| Formula | Symmetry | Functional | Cell volume per atom [Å^3/atom] | expt. |
|---|---|---|---|---|
| yttrium nickel borocarbide | I4/mmm, #139 | r²SCAN | 10.7 | - |
| HgCdAsBr | Pmc2_1, #26 | r2SCAN+rVV10 | 30.6 | - |
| beryllium arsenide | P4_2/nmc, #137 | r²SCAN | 14.8 | - |
| PtCu3Be4 | I4/mmm, #139 | r²SCAN | 10.1 | - |
| Si5C2N4 | P31m, #157 | HSE | 10.7 | - |
| WRu2 | Cmcm, #63 | r²SCAN | 14.3 | - |
| Li2CuBN2 | P4_2/mnm, #136 | r2SCAN+rVV10 | 9.6 | - |
| Zr5Al3 | P-3m1 | r²SCAN | 20.3 | - |
| ScCo | Pm-3m | r²SCAN | 15.4 | volume = 15.55 Å³/atom (diffraction) |
| Mg6Pd3Sn | C2/c | r²SCAN | 18.8 | - |
| magnesium hexafluorostannate | R-3, #148 | r²SCAN | 13.4 | - |
| TiCoB | Cmcm | GGA-PBEsol | 10.3 | - |